Calculated properties

1. Hf2ZrTiO8 (hafnium zirconium titanium oxide) (space group P-42m, tetragonal): PBEsol calculated widest gap near the Fermi level 3.344 eV, calculated gap between filled and empty levels 3.344 eV
2. W2MoSiGe5 (space group C2, monoclinic): LAK (remark: doubtful: it includes the strain energy of another functional's geometry) energy of mixing from W2MoSi6 and W2MoGe6 in the C222 structure 18.97 meV/atom
3. K2AgAs (potassium silver arsenide) (space group Cmcm, orthorhombic): SevenNet-l3i5 (machine-learned potential) volume 30.9 Å³ per atom; vs measured: K2AgAs (C2221): volume 29.86 Å³/atom (diffraction)
4. LuNi2B2C (space group I4/mmm, tetragonal): PBEsol lattice constant a 3.431 Å, lattice constant c 10.47 Å, density 8.783 g/cm³, mean distance to the nearest neighbour 1.834 Å, shortest distance between two atoms 1.490 Å; vs measured: a = 3.463 Å (298 K)
5. Hf2TiC3 (space group P-3m1): LDA (remark: doubtful: it includes the strain energy of another functional's geometry) formation energy -0.95 eV per atom
6. WMoSe4 (tungsten molybdenum selenide) (space group C2/m, monoclinic), neutral interstitial Se (Se_i), supercell size: 24 atoms, reference: pure elements: r2SCAN+rVV10 (remark: doubtful: the cells may differ in a second way, such as a distortion that only some of them made, so their differences needn't come from the stated change) formation energy 3.28 eV
7. TiSiO4 (space group Cmmm, orthorhombic): PBEsol formation energy -2.93 eV per atom
8. MgZnSe2 (magnesium zinc selenide) (space group P3m1, trigonal), As replacing Se (As_Se) (next to 1 Mg and 3 Zn), substituted fraction x = 1/18: r2SCAN calculated widest gap near the Fermi level 1.903 eV, calculated gap between filled and empty levels 0.000 eV
9. SnGeTe2 (010) (space group Cm, monoclinic), 4.3 Å thick layer: HSE06@PBE calculated smallest direct gap 0.991 eV
10. ZrN (space group P63/mmc): PBEsol density of states within about 0.2 eV of the Fermi level 0.370 states/eV per atom
11. Pt2Ni2GeSi3 (space group Pm, monoclinic), Pd replacing Pt (Pd_Pt) (site 1 of 2), 12.5% Pd-doped: PBEsol density of states within about 0.4 eV of the Fermi level 0.261 states/eV per atom
12. w-BN (space group P63mc), (11-20) surface, 7.7 Å film: HSEsol electron affinity 2.20 eV; vs measured: BN (cubic, F-43m): electron affinity -0.3 eV
13. SiGeO4 (010) (space group Cmmm, orthorhombic), 12.4 Å thick layer: HSE06@PBE ionization energy 9.16 eV
14. V2HfSi (vanadium hafnium silicide) (space group Fm-3m, cubic), (110) face, 4.3 Å thick layer: PBEsol (remark: doubtful) calculated band gap 0.00 eV
15. wurtzite ZnO (10-10) (space group P6_3mc, hexagonal), 5.6 Å thick layer: PBEsol surface energy 0.92 J/m²
16. Sn2GeSiO8 (space group C2/m, monoclinic): PBEsol calculated band gap 0.92 eV
17. Ge5SiN8 (space group F-43m, cubic): HSE06@PBE calculated widest gap near the Fermi level 3.027 eV, calculated gap between filled and empty levels 3.027 eV
18. ferroelectric LiNbO3 (space group R3c): PBEsol (remark: doubtful: it includes the strain energy of another functional's geometry) formation energy -2.63 eV per atom; vs measured: formation enthalpy -1338 kJ/mol
19. LiC6 (lithium carbide) (space group P6/mmm, hexagonal), (10-10) face, 11.2 Å thick layer: PBE+D3 work function 5.54 eV
20. Fe2CoNi (space group P4/mmm): PBEsol elastic constant C13 182.7 GPa, elastic constant C33 256.1 GPa, elastic constant C44 139.4 GPa, largest spin moment on one atom 2.510 μB, Poisson's ratio (Hill average) 0.323
21. SiP, neutral P-site vacancy (V_P) (site 2 of 3) in a sheet, 36-atom host supercell, Si-rich regime: PBE (remark: doubtful) formation energy 2.02 eV
22. C54-TiSi2, neutral antisite Ti on the Si sublattice (Ti_Si), calculated in a cell of 36 atoms: PBEsol mean outward shift of the defect site's first shell of neighbours 0.029 Å, largest shift of a host atom 0.136 Å
23. FeCoPtNi intermetallic (space group Pmmm, orthorhombic): PBE density of states within about 0.4 eV of the Fermi level 0.766 states/eV per atom, spin polarisation near the Fermi level -46.02 %, largest spin moment on one atom 2.936 μB
24. WMoSe2Te2 (space group P-6m2, hexagonal), neutral antisite W on the Mo sublattice (W_Mo), supercell size: 24 atoms, reference: pure elements: PBE (remark: doubtful: it includes the strain energy of another functional's geometry) formation energy 0.61 eV